(11-20)-oriented Ti<sub>2</sub>CN surface in R-3m, #166, 6.0 Å slab
functional: LDA
DOS within ~0.2 eV of E<sub>F</sub>: 0.563 states/eV per atom

Ta<sub>2</sub>NbC<sub>3</sub> in C2/m, #12
functional: PET-MAD-S 1.6 (machine-learned potential)
highest zone-center phonon frequency of the computed cell: 622.9 1/cm

NbP2 in C2/m, (100) surface, 15.4 Å film
functional: MACE-MPA-0 (machine-learned potential)
surface energy per unit area: 1.83 J m-2

Ge3N4 in P31c
functional: HSE06
computed largest spacing between adjacent energy levels near the Fermi level: 3.825 eV
computed energy gap between occupied and unoccupied states: 3.825 eV

TiN (titanium mononitride), (001)-oriented surface, 16.8 Å slab
functional: PBEsol
nearest-neighbor distance averaged over all atoms: 2.071 Å
height difference between the highest and lowest nuclei in the film: 14.84 Å
shortest interatomic contact: 1.981 Å

Mg2ZnO3 in Immm, (001) surface, 13.6 Å film
functional: PBEsol
valence band maximum below the vacuum level: 4.44 eV

NiSi<sub>2</sub> (nickel disilicide) in Fm-3m, #225, (111)-oriented surface, 9.3 Å slab
functional: PBEsol
DOS(E<sub>F</sub>): 0.296 states/eV per atom

wurtzite aluminium phosphide
functional: PBE
computed direct band gap: 2.352 eV
expt.: AlP (F-43m): smallest direct gap 3.62 eV (experimental value from Madelung's handbook)

SnO<sub>2</sub> (stannic oxide) in Cmmm, #65, neutral O monovacancy (site 2 of 2), (110)-oriented, in-plane biaxial strain of -2.4%, supercell size 24 atoms
functional: HSE06@PBE
computed largest spacing between adjacent energy levels near the Fermi level: 2.062 eV
computed energy gap between occupied and unoccupied states: 2.062 eV
expt.: undoped SnO2 (P42/mnm): band gap 3.6 eV (300 K, optical)

Ti<sub>2</sub>CO<sub>2</sub> in I-4m2, #119, sheet, 3L
functional: optB88-vdW
computed E<sub>g</sub>: 0.97 eV

CdCl<sub>2</sub> (cadmium(II) chloride) in P-4m2, #115, sheet, 4L
functional: LDA
electron affinity (EA): 5.18 eV

PdTe2 in P-3m1, (10-10) surface, 17.7 Å film
functional: SevenNet-0 (machine-learned potential)
surface energy per unit area: 0.17 J m-2

Si<sub>4</sub>CGe<sub>3</sub> in Amm2, #38, neutral C on the Si site (next to 4 Ge), 32-atom simulation cell, with respect to the elemental phases
functional: PET-MAD-S 1.6 (machine-learned potential)
formation enthalpy: 1.22 eV

(001)-oriented NbPS surface in Immm, #71, 18.0 Å slab
functional: optB88-vdW
DOS within ~0.2 eV of E<sub>F</sub>: 0.421 states/eV per atom

ordered Ge<sub>0.0625</sub>Si<sub>0.9375</sub> in P3m1, #156, P substituting for Si (site 1 of 15), 1 of 45 replaced
functional: HSE06
computed largest spacing between adjacent energy levels near the Fermi level: 0.562 eV
computed energy gap between occupied and unoccupied states: 0.000 eV

(110)-oriented Na<sub>2</sub>LiGaAs<sub>2</sub> surface in Cmce, #64, 13.9 Å slab
functional: PBEsol
electron affinity (EA): 3.48 eV

InSb3Se2Te4 in P1, P substituting for Se (next to 1 In and 2 Sb), 1 in 6
functional: PBE+D3(BJ)
substitution energy: 1.19 eV

(0001)-oriented beta-silicon nitride surface in P6<sub>3</sub>/m, #176, 5.8 Å slab
functional: LDA
remark: doubtful: it includes the strain energy of another functional's geometry
surface energy per unit area: 3.00 J m-2
expt.: Si3N4 (phase not stated): mean surface energy 1.8 J/m² (powder, clean, not oxidised)

(110)-oriented NbNO surface in I4<sub>1</sub>md, #109, 9.7 Å slab
functional: HSE06@PBE
computed E<sub>g</sub>: 3.05 eV
expt.: NbNO (P21/c): band gap 2.1 eV (film)

In3GaTe2Se2 in P3m1, neutral Te-on-Se antisite (site 1 of 2), 32-atom cell
functional: PBE+D3(BJ)
average outward displacement of the defect's nearest neighbors: 0.071 Å
largest displacement magnitude among host-lattice atoms: 0.074 Å

InGaS3 in Cm, (010) surface, 5.7 Å film
functional: PBE
valence band maximum below the vacuum level: 6.00 eV

Co in Fm-3m, (110) surface, 12.4 Å film
functional: PBE
net magnetization: 1.69 μB per atom

CsAlO<sub>2</sub> (cesium aluminate) in Fd-3m, #227
functional: r2SCAN
remark: doubtful: it includes the strain energy of another functional's geometry
heat of formation: -2.75 eV/atom

(111)-oriented CaF2-type cobalt disilicide surface, 15.3 Å slab
functional: r2SCAN+rVV10
DOS within ~0.2 eV of E<sub>F</sub>: 0.448 states/eV per atom

(110)-oriented AgCuAl<sub>2</sub> surface in P4mm, #99, 9.9 Å slab
functional: r2SCAN
computed E<sub>g</sub>: 0.00 eV

Bi3SbTe6, Br substituting for Te (site 4 of 6) in a sheet, 1 in 12
functional: optB86b-vdW
work function φ: 4.42 eV

Mg3Se2S in Cmc21
functional: LDA
volume per atom: 24.7 A^3/atom

As2Te3 in C2/m, sheet, 4 layers
functional: PBE+D3(BJ)
valence band maximum below the vacuum level: 4.70 eV

Cu2InGaO4 in P-3m1, Pb substituting for Ga, 1 in 4
functional: PBE
computed energy gap between occupied and unoccupied states: 0.000 eV

ordered Si<sub>0.5</sub>Ge<sub>0.5</sub> in C2/m, #12
functional: PBE0@PBE
computed E<sub>g</sub>: 1.66 eV
expt.: Si0.5Ge0.5 (alloy, amorphous): optical gap 1.43 eV (film, hydrogenated a-Si,Ge:H, about 50 at.% Ge, magnetron sputtered, Tauc plot)

PtTe2, P substituting for Te in a sheet, 7.14% P
functional: PW91
work function φ: 4.60 eV

SrSnF4 in R-3m, O substituting for F (next to 3 Sn and 1 Sr), 1 in 16
functional: PBEsol
total magnetization of the cell: 1 Bohr magnetons
largest local magnetic moment (spin contribution): 0.223 Bohr magnetons